First-principles data

Calculations on Hg5S3Se2 in I-4m2 with Stillinger-Weber (force field) (remark: without LO-TO splitting) yield a top zone-centre optical mode of 344 cm-1.
With HSE06, we obtain for La2O3 in P6/mmm (started as P321) a calculated minimum vertical band gap of 3.274 eV. In the lab, La2O3 (C-form, Ia-3) shows an optical gap of 5.6 eV (film, onset of strong absorption, UV absorption edge).
Calculations on BiTiO3 in Pm-3m (at 4 GPa) with LDA yield a cell volume per atom of 11.6 Å³/atom.
Calculations on TaSiC2 in R3m with PBEsol yield a density of electronic states g(E) within roughly 0.2 eV on either side of the Fermi level of 0.385 states/eV per atom, a ⟨vF⟩ of 3.719 10⁵ m/s, a ħω_p (directional average) of 3.835 eV, a bare in-plane plasma frequency ωp,ab of 3.804 eV, a Drude plasma frequency for light polarized along c of 3.896 eV and a ρ0λ averaged over transport directions of 14.96 10⁻¹⁶ Ω m².
With r2SCAN, we obtain for Pd2SbHg in Fm-3m a cell volume per atom of 18.3 Å³/atom.
With SevenNet-0 (machine-learned potential), we obtain for B2 TiCu a cell volume per atom of 14.6 Å³/atom. Measurements on TiCu (P4/mmm) find a volume of 14.08 Å³/atom (diffraction).
With PBEsol, we obtain for anti-K2NiF4-type Ba4As2O (+2.4% biaxial strain in the (100) plane, other dimensions held) (remark: doubtful) a total energy per atom referenced to zero strain of 11.48 meV/atom.
Calculations on Pt3Ir5Si4 in P3m1 with MACE-MPA-0 (machine-learned potential) yield an E_f of -0.45 eV per atom.
Calculations on a sheet of InB2N3 (+0.75% uniaxial strain in its plane, at right angles to a shortest lattice vector) with PBE yield a total energy per atom referenced to zero strain of 0.894 meV/atom and an in-plane uniaxial stress (+ tensile, − compressive) of 1.198 N/m.
Calculations on zinc tin nitride in R3m with LDA yield an E_f of -0.25 eV per atom.
With LDA, we obtain for Cs4Ge3S3 in Fmm2 (at 1.5 GPa) a calculated E_gap of 0.00 eV.
Calculations on a sheet of SnGeS4 with HSE06 yield a calculated minimum vertical band gap of 1.966 eV.
Calculations on ScCu2GaO4 in P-3m1 with r2SCAN yield a lowest zone-center optical phonon frequency (negative if imaginary) of 52.60 cm-1.
Calculations on MnFePt3Ni3 in P4mm with r2SCAN yield a magnetic moment of 1.29 μB/atom.
Calculations on FeAs2S4 in Pnma (at 3 GPa) with PBEsol (remark: doubtful) yield a conduction-band effective mass of 0.38 m_0.
With GW (G₀W₀@PBE), we obtain for zinc-blende InP in F-43m a calculated E_gap of 0.89 eV. Measurements on it find a band gap of 1.35 eV (300 K).